Crystal & Symmetry & System & Theory & Remark & Result & measured \\
\hline
Br6 Ca1 Cs1 La1 & P312, no. 149 & - & r2SCAN & without LO-TO splitting & highest phonon wavenumber at q = 0 (without LO–TO splitting) 206 cm-1 & - \\
Br5 I1 Li2 Te1 & Cm, no. 8 & +1% axial strain in the [100] direction & PET-OMat-S+D3(BJ) (machine-learned potential) & - & cell volume per atom 28.6 Å3/atom & - \\
MgHgS2 & P-4m2 & - & HSE06 & - & calculated energy gap 1.98 eV & - \\
S2 Zr1 & P6$_{3}$mc, no. 186 & -4.5% (0001) biaxial strain & r2SCAN+D3(BJ) & - & calculated energy gap 0.84 eV & unstrained S2 Zr1 (1T, P-3m1): band gap = 1.7 eV \\
Al1 N1 & P4$_{2}$/mnm, no. 136 & +2% (110) biaxial strain, out-of-plane dimension fixed & r2SCAN & - & E(ε) − E(0) 13.15 meV atom⁻¹; mean in-plane stress σ$_{∥}$ (positive = tensile) 9.670 GPa & - \\
Ge4 Hf1 Mo1 & C2/m, no. 12 & in the NbMoGe$_{4}$ lattice & rev-vdW-DF2 & - & density of electronic states g(E) within roughly 0.2 eV on either side of the Fermi level 0.307 states/eV per atom & - \\
Cs2 F4 K1 Rb1 & P2/m, no. 10 & - & PBEsol & - & θ$_{D}$ from the mean sound velocity 205.8 K & - \\
Al3 As5 B1 Ga1 & R3m, no. 160 & -0.75% (0001) biaxial strain & PET-MAD-S 1.6 (machine-learned potential) & - & wavenumber of the lowest-lying optical phonon at the Brillouin zone centre (negative if imaginary) 51.65 cm-1 & - \\
Hg1 P1 Rb1 & P4/nmm, no. 129 & - & PBEsol & - & E$_{form}$ -0.17 eV atom⁻¹ & - \\
Al2 Ga1 N4 Sc1 & Cmmm, no. 65 & +1% (100) biaxial strain & r2SCAN & - & cell volume per atom 9.6 Å3/atom & - \\
Hg2 Mg1 Te4 Zn1 & P3m1, no. 156 & [11$\bar{2}$0], [0001] shear strain component = +1.12% & r2SCAN & without LO-TO splitting & highest phonon wavenumber at q = 0 (without LO–TO splitting) 262 cm-1 & - \\
Mn1 Ta5 & P4/mmm, no. 123 & - & HSE06 & - & calculated energy gap 0.00 eV & - \\
Br6 Pb1 Pd1 & R$\bar{3}$m, no. 166 & - & r2SCAN & - & mass density 4.709 g/cm³; mean NN distance 2.566 Å; length of lattice vector a 11.42 Å; c lattice constant 7.423 Å; mean distance between the Br site and its first-shell neighbors 2.496 Å & - \\
C5 Ge1 Sn2 & Pm, no. 6 & - & PBEsol & doubtful & c lattice constant 7.138 Å & - \\
Pb1 Se2 Sn1 & P4/mmm, no. 123 & +1.6% (001) biaxial strain, out-of-plane dimension fixed & LDA & - & wavenumber of the lowest-lying optical phonon at the Brillouin zone centre (negative if imaginary) -48.77 cm-1 & - \\
hexagonal La2O3 & P-3m1 & - & PBEsol+D3 & - & cell volume per atom 15.8 Å3/atom & La2O3 (Ia-3): volume = 18.62 Å³/atom (diffraction) \\